Computed values

formula, space group, case, method, calculated electronic band gap [eV], experiment
GaAl3O6, R3, -, HSE06@PBE, 6.32, "GaAl3O6 (alloy, R-3c): band gap = 7.88 eV (film, XPS energy-loss onset)"
Mo2S3Se, P3m1, +3.6% uniaxial strain along [1-100], GW (G0W0 from PBE), 0.98, "Mo2S3Se (alloy, P63/mmc): optical gap = 1.79 eV (1 layer, photoluminescence)"
WMoTe4, "C2/m, No. 12", -, rev-vdW-DF2, 0.77, -
Ru5Si3, Pbam, +0.8% biaxial strain in the (001) plane, PBEsol, 0.00, -
HfZrTiN3, "P-6m2, No. 187", +1% equibiaxial strain in (0001), LDA, 0.00, -
Al4P3Sb, "Cm, No. 8", sheared by +2.4% between the [010] and [001] axes, HSE06@PBE, 1.27, -
half-Heusler TiCoSb, -, +1.2% strain applied along the [110] axis, PBE0, 2.11, -
TlF, F-43m, -, revPBE, 3.32, -
NaSi5, "P-42_1m, No. 113", -, PBEsol, 0.00, -
LiHgAs3O6, R3, -, PBEsol, 2.06, -
10H-ZnS, -, +1.6% equibiaxial strain in (0001), HSE06@PBE, 3.13, "unstrained ZnS (cubic, F-43m): band gap = 3.68 eV (298 K)"
HfVO4, "Pc, No. 7", spin polarisation off, PBEsol, 0.00, -
ScInN2, "P4/mmm, No. 123", -, PBE, 0.45, -
ZrTaNbVC4, R3m, -, PBEsol, 0.00, -
SnSiO4, "R-3m, No. 166", -, SCAN, 2.15, -
Cu2TlSe2, "I4/mmm, No. 139", +1.2% equibiaxial strain in (100), r²SCAN+rVV10, 0.00, -